Computed values

Task: estimate the r²SCAN result for the (100) surface of tetragonal RbLiWO4 (rubidium lithium tungsten oxide) (space group No. 82) (5.8-Å-thick slab).
Answer: surface formation energy 0.3 J/m^2

Task: estimate the r²SCAN result for neutral antisite Ru on the Sn sublattice in tetragonal TiRuIrSn intermetallic (space group No. 119) (32-atom cell, chemical potentials of the pure elements).
Answer: energy of formation 1.2 eV

Q: What does r2SCAN+SOC give for monoclinic Ga7P3As2Sb2 (space group No. 8) (remark: doubtful: it includes the strain energy of another functional's geometry)?
A: The formation energy per atom is -0.4 eV atom⁻¹.

Q: What does SOGGA give for orthorhombic Ni3Pd3AgBi intermetallic (space group No. 38)?
A: The mean atomic volume is 14 A^3/atom.

Task: estimate the LDA result for Mg replacing Zn in hexagonal LaZnIn intermetallic (space group No. 186) (1 out of 8).
Answer: N(E) within ~0.4 eV of EF 0.394 states/eV per atom

Q: What does GGA-PBEsol give for monoclinic Ti2CSn (space group No. 12)?
A: The N(E) within ~0.4 eV of EF is 0.619 states/eV per atom, the isotropic shear modulus μ (Hill approximation) is 72.09 GPa, the Young's modulus E in the Hill approximation is 184.7 GPa, the νH is 0.281, the polycrystalline P-wave velocity is 6.087 km/s and the speed of sound (shear waves, polycrystal) is 3.360 km/s.
Measurements on Ti2CSn (P63/mmc) find a shear modulus of 83.9 GPa, a Young's modulus of 207.4 GPa and a Poisson's ratio of 0.24.

Q: What does optPBE-vdW give for Pb replacing Al in rhombohedral Ta2NiAl3 intermetallic (space group No. 166) (1 out of 12)?
A: The N(E) within ~0.4 eV of EF is 0.513 states/eV per atom.

Task: estimate the LDA result for cubic WCr4Ga intermetallic (space group No. 216).
Answer: N(E) within ~0.4 eV of EF 0.749 states/eV per atom

Q: What does r²SCAN give for In replacing Sn in cubic Cs2SnHgBr6 (cesium tin mercury bromide) (space group No. 225) (1 out of 4)?
A: The mean distance between the dopant and its 6 nearest neighbours is 2.699 Å and the ΔV/V (per-atom volumes) is -0.636 %.

Q: What does r2SCAN+rVV10 give for 2H-niobium(IV) sulfide (space group No. 194)?
A: The lattice parameter along the a axis is 3.339 Å and the lattice parameter c is 12.03 Å.
When it is measured, a = 3.31, c = 11.89 Å (2H, diffraction).

Q: What does r²SCAN give for BaPd2Ag4 (space group I4/mmm)?
A: The N(E) within ~0.2 eV of EF is 0.306 states/eV per atom.

Task: estimate the r2SCAN+SOC result for LiCu2Ag2Zn4 (space group Immm).
Answer: formation energy per atom -0.1 eV atom⁻¹

Task: estimate the HISS+SOC result for As substituting for N in TaMoN (space group P4/nmm) (25% As).
Answer: N(E) within ~0.4 eV of EF 0.286 states/eV per atom

Q: What does LDA give for the (100) surface of SnGe7C2 (space group I-4m2) (5.6 Å film) (remark: doubtful: it includes the strain energy of another functional's geometry)?
A: The surface formation energy is 1.0 J/m^2.

Q: What does r²SCAN give for the neutral N interstitial in tetragonal RhPt2Zn4 intermetallic (space group No. 139) (28-atom cell, chemical potentials of the pure elements)?
A: The energy of formation is 2.5 eV.

Task: estimate the HSE result for orthorhombic Fr2Sb3 (francium antimonide) (space group No. 69).
Answer: calculated Eg 0.7 eV

Q: What does PBEsol+DMFT give for the (001) surface of tetragonal Co2Ni intermetallic (space group No. 141) (5.2-Å-thick slab)?
A: The calculated Eg is 0.0 eV.

Task: estimate the HISS+SOC result for tetragonal In5AsSb4 (space group No. 82).
Answer: calculated direct gap Eg,dir 0.296 eV

Task: estimate the TM result for Mn replacing Co in cubic MoCoGa intermetallic (space group No. 216) (1 out of 8) (remark: doubtful: the moment doesn't fit the electron count, so bands are partly filled on this k-mesh).
Answer: calculated energy of the lowest unoccupied state relative to the highest occupied state 0.000 eV

Q: What does optB88-vdW give for a nanosheet of rhombohedral CaTlSCl (space group No. 160) (2-layer-thick film)?
A: The cleaving energy is 0.6 J/m^2.

Q: What does HSE give for monoclinic La2RhAl4Ge2 (lanthanum rhodium aluminum germanide) (space group No. 12)?
A: The N(E) within ~0.4 eV of EF is 0.328 states/eV per atom.

Task: estimate the PBEsol+DMFT result for Zr replacing Ti in tetragonal TiCo2Al2 intermetallic (space group No. 139) (1 out of 5).
Answer: largest paramagnetic-state d-shell local moment at long times 0.595 Bohr magnetons and max. instantaneous d moment 1.659 Bohr magnetons

Task: estimate the r2SCAN+rVV10 result for tetragonal CrIr5 intermetallic (space group No. 123).
Answer: mean atomic volume 14 A^3/atom

Task: estimate the r²SCAN result for hexagonal La10In3Sb3 (lanthanum indium antimonide) (space group No. 189).
Answer: N(E) within ~0.4 eV of EF 1.035 states/eV per atom